Computed values

| Formula | Space group | Method | Atomic volume [Å³/atom] | measured |
|---|---|---|---|---|
| YSc9Zr2 | P4/mmm | r²SCAN | 25 | - |
| Ni6Ir2Ge | P-1 | r²SCAN | 12 | - |
| K3GaSe3 | P21/c | r2SCAN+rVV10 | 30 | - |
| Mn2IrSi | I-4m2 | r²SCAN | 13 | - |
| La4FeRu3As4O4 | P-4m2 | r²SCAN | 18 | - |
| SrRh2Zn2B | P4/mmm | r²SCAN | 17 | - |
| CaMn2C2 | Fddd | r²SCAN | 12 | - |
| Na2AmO2(BO3) | Cmcm | r²SCAN | 12 | - |
| Cu3PdCl8 | C2/m | r2SCAN+rVV10 | 22 | - |
| CmNbO4 | P2/c | r²SCAN | 13 | - |
| Sn2O(CO3) | P2_12_12_1 | r²SCAN | 16 | - |
| Sc11Ag4Al9 | Cmmm | r²SCAN | 19 | - |
| LaIrF6 | Fm-3m | r²SCAN | 20 | - |
| LiCmTiO4 | P4/nmm | r²SCAN | 12 | - |
| La3Mn4AmO12 | Pm | r2SCAN+U | 12 | - |
| Mg2PdCuGa4 | Amm2 | r²SCAN | 16 | - |
| RbAs4O6I | P6/mmm | r2SCAN+rVV10 | 19 | - |
| AgTaMoO6 | P-31c | r²SCAN | 13 | - |
| CsGaSe3 | P2_1/c | r2SCAN+rVV10 | 32 | volume = 32.34 Å³/atom (diffraction) |
| MoPdPt | Pnma | r²SCAN | 15 | - |
| CsK2SbI6 | R3 | r2SCAN+rVV10 | 49 | - |
| YAgUS4 | Imma | r2SCAN+rVV10 | 25 | - |
| LuBiSe3 | R3m | r2SCAN+rVV10 | 28 | - |
| MgRh2Ir | Imm2 | r²SCAN | 14 | - |